First-principles data

Within DFT-PBEsol, BInP$_{2}$ (space group P$\bar{4}$m2) (remark: doubtful) is found to have a DOS near E$_{F}$ (about ±0.2 eV) of 0.023 states/eV per atom. Co$_{2}$NiPd (space group P2$_{1}$/m) was studied in MACE-MPA-0 (machine-learned potential), where its Hill-averaged shear modulus G$_{H}$ equals 81.97 GPa, its E$_{Hill}$ equals 214.3 GPa, its Poisson's ratio (Hill) equals 0.307, its polycrystalline longitudinal sound velocity equals 5.540 km/s, its v$_{t}$ (polycrystal) equals 2.923 km/s and its elastic Debye temperature θ$_{D}$ equals 422.1 K. Within DFT-PBEsol, NaORb (space group P4/nmm) is found to have a calculated direct gap E$_{g}$,dir of 0.967 eV. Within DFT-PBEsol, FeNi$_{6}$Pt (space group P4/mmm) (+4.5% biaxial strain in the (001) plane, other dimensions held) is found to have a DOS near E$_{F}$ (about ±0.2 eV) of 1.348 states/eV per atom, a spin polarization near E$_{F}$ of -68.48 %, a maximum site-projected spin moment of 2.911 Bohr magnetons, an energy difference ΔE with respect to the unstrained lattice of 60.70 meV per atom and a mean in-plane normal stress in the tension-positive convention of 17.48 GPa. Within MACE-MPA-0+D3(BJ) (machine-learned potential), Al$_{4}$GaInN$_{6}$ (space group P3m1) (+1.6% biaxial strain in the (11-20) plane) is found to have a volume per atom of 11.6 Å³ per atom. Within DFT-PBEsol, greenockite (cadmium sulphide) (+2.4% biaxial strain in the (0001) plane, other dimensions held) (remark: doubtful) is found to have a static k value of 10.4. When unstrained CdS (P63mc) is measured, the static permittivity is 9.5 (298 K). Within PET-OMat-S (machine-learned potential), GaGe$_{2}$S$_{5}$Sc (space group P3m1) (remark: doubtful: it includes the strain energy of another functional's geometry) is found to have a formation enthalpy of -0.73 eV atom⁻¹. Within PW91, CuFeMnNi (space group Pmmm) (remark: not the ground state) is found to have a DOS near E$_{F}$ (about ±0.2 eV) of 0.948 states/eV per atom, a mean Fermi speed of 3.114 10⁵ m/s, a spin polarization near E$_{F}$ of -11.87 % and a maximum site-projected spin moment of 2.955 Bohr magnetons. wurtzite AlP (space group P63mc) (+2% biaxial strain in the (0001) plane) was studied in GW (G0W0 from PBE), where its calculated direct gap E$_{g}$,dir equals 2.821 eV. When unstrained AlP (zincblende, F-43m) is measured, the smallest direct gap is 3.62 eV (300 K, excitonic gap, photoluminescence). Within TPSS, ClPbSbSn (space group Amm2) is found to have a DOS near E$_{F}$ (about ±0.2 eV) of 0.323 states/eV per atom and a mean Fermi speed of 7.077 10⁵ m/s. Co3PdSi8 (space group Pmmm) was studied in DFT (LDA), where its formation enthalpy equals -0.52 eV atom⁻¹. Within DFT (LDA), ordered InSe$_{0.75}$S$_{0.25}$ (space group Pm$\bar{3}$m) (+3% uniaxial strain along [111]) is found to have a lowest zone-center optical phonon frequency (negative if imaginary) of 33.71 cm-1. HfSi3C2Ge2 (space group P3m1) (at 4 GPa) was studied in DFT-PBE, where its volumetric strain equals -2.959 %. CoTi (space group Pm$\bar{3}$m) (on the lattice of CoAl) was studied in DFT-PBEsol (remark: without LO-TO splitting), where its highest phonon wavenumber at q = 0 (without LO–TO splitting) equals 285 cm-1. CaCO3 (space group Pnma) (+1% biaxial strain in the (010) plane) was studied in PET-OMat-S (machine-learned potential), where its volume per atom equals 13.1 Å³ per atom. When unstrained CaCO3 (Pnma) is measured, the volume is 11.36 Å³/atom (diffraction). Cl$_{6}$GePb (space group P312) was studied in revPBE (remark: doubtful), where its electron effective mass m* equals 2.30 m_e. Ag$_{3}$Pd (space group P$\bar{6}$m2) was studied in r2SCAN+rVV10, where its DOS near E$_{F}$ (about ±0.2 eV) equals 0.333 states/eV per atom, its mean Fermi speed equals 9.275 10⁵ m/s, its Hill-averaged shear modulus G$_{H}$ equals 40.78 GPa, its E$_{Hill}$ equals 110.7 GPa, its stiffness matrix element C11 equals 197.8 GPa and its stiffness matrix element C12 equals 112.4 GPa. PbSnO2 (space group Pma2) was studied in rev-vdW-DF2, where its electron effective mass m* equals 0.37 m_e. Ge$_{2}$PtRu$_{3}$Si$_{2}$ (space group Amm2) was studied in DFT-PBE, where its volumetric mass density equals 10.12 g/cm^3, its mean nearest-neighbour distance equals 2.495 Å, its lattice parameter a equals 3.722 Å, its lattice constant b equals 5.852 Å, its length of lattice vector c equals 10.54 Å and its mean radius of the first coordination shell around the ruthenium site equals 2.672 Å. Within DFT-PBEsol, PtCu5 (space group C2/m) (-0.5% uniaxial strain along [001]) is found to have a DOS near E$_{F}$ (about ±0.2 eV) of 0.325 states/eV per atom, an energy difference ΔE with respect to the unstrained lattice of 0.170 meV per atom and a tension-positive uniaxial stress of -0.774 GPa. ordered ZnS$_{0.4}$Se$_{0.4}$Te$_{0.2}$ (space group I$\bar{4}$m2) (+3% uniaxial strain along [001], other dimensions held) was studied in DFT-PBEsol, where its lowest zone-center optical phonon frequency (negative if imaginary) equals 46.82 cm-1. zincblende gallium(III) nitride (+1.5% biaxial strain in the (001) plane, other dimensions held) was studied in PBE+D3(BJ) (remark: doubtful: it includes the strain energy of another functional's geometry), where its energy difference ΔE with respect to the unstrained lattice equals 12.75 meV per atom. Within AM05, LaPd2P2 (space group I4/mmm) is found to have a volume per atom of 17.2 Å³ per atom. Within vdW-DF, AuBiHN (space group R3m) is found to have a formation enthalpy of 0.65 eV atom⁻¹.